monoclinic TiGeSi(001) surface [C2/c, No. 15], 6.5 Å film | LDA (remark: doubtful: it includes the strain energy of another functional's geometry) | surface energy: 2.05 J m⁻²
cubic Au(111) surface [Fm-3m, No. 225], 18.8 Å film | PBE+D3 | computed bandgap energy: 0.00 eV [experimental value: bulk Au (Fm-3m): band gap = 0 eV (a metal, no gap)]
hexagonal In6GaSb [P-6m2, No. 187] | PBE | a-axis length: 6.660 Å | cell length c: 5.607 Å
CuNbO3 [R-3c], (11-20) surface, 5.1 Å film | PBEsol | computed lowest direct band-gap energy E_dir: 1.800 eV [experimental value: bulk CuNbO3 (C2/m): smallest direct gap = 2.09 eV (powder, diffuse reflectance)]
argutite (GeO2), (101) surface plane, 9.7 Å film | PBEsol | surface energy: 1.60 J m⁻²
monoclinic MoSSe [Cm, No. 8], 2D form, 1 layer | LDA | electron affinity (EA): 4.15 eV
orthorhombic TaTi3Si4 [Pmmm, No. 47], neutral vacancy on the titanium sublattice (VTi) (site 3 of 3), 32-atom cell | PBEsol | mean outward NN displacement Δr around the defect: -0.070 Å | largest displacement of a host atom: 0.119 Å
CoNiGeSi3 [R3m] | r2SCAN | average volume per atom: 13.1 Å³ per atom
orthorhombic AsSbSe3 [Pnma, No. 62], neutral vacancy on the arsenic sublattice (VAs), 40-atom cell, from the pure elements | MACE-MPA-0 (machine-learned potential) (remark: doubtful: it includes the strain energy of another functional's geometry) | ΔEf: 1.19 eV
tetragonal IrO2 [P42/mnm, No. 136] | PBE | a-axis length: 4.529 Å | cell length c: 3.180 Å | ρ: 11.42 g cm⁻³ | mean nearest-neighbour (NN) spacing: 1.975 Å | minimum atomic pair distance r_min: 1.975 Å [experimental value: a = 4.49, c = 3.14 Å (rutile), density = 11.7 g/cm³ (tetragonal, 298 K)]
hexagonal Mn3Sn [P63/mmc, No. 194] | PBEsol (remark: doubtful) | density of states within about 0.2 eV of the Fermi energy: 0.958 states/eV per atom | spin polarisation near the Fermi level: 18.64 %
β-GaAlO3(100) surface, 11.8 Å film | PBE | computed bandgap energy: 2.98 eV [experimental value: GaAlO3 (alloy, R-3c): band gap = 6.45 eV (film, XPS energy-loss onset)]
MoSe2, 2D form | PBEsol | a-axis length: 3.267 Å | distance between the outermost atomic planes: 3.326 Å
GeSiO4 [C2221] | r2SCAN | computed widest gap in the density of states around EF: 5.073 eV | computed energy of the lowest unoccupied state relative to the highest occupied state: 5.073 eV
rhombohedral Sr2NF(11-20) surface [R-3m, No. 166], 7.6 Å film | HSE06 | computed bandgap energy: 1.17 eV
Pb2Ti2P3F3 [P2/m], Si substituting for P (site 1 of 2), 1 in 9 | PBEsol (remark: doubtful) | density of states within about 0.4 eV of the Fermi energy: 0.449 states/eV per atom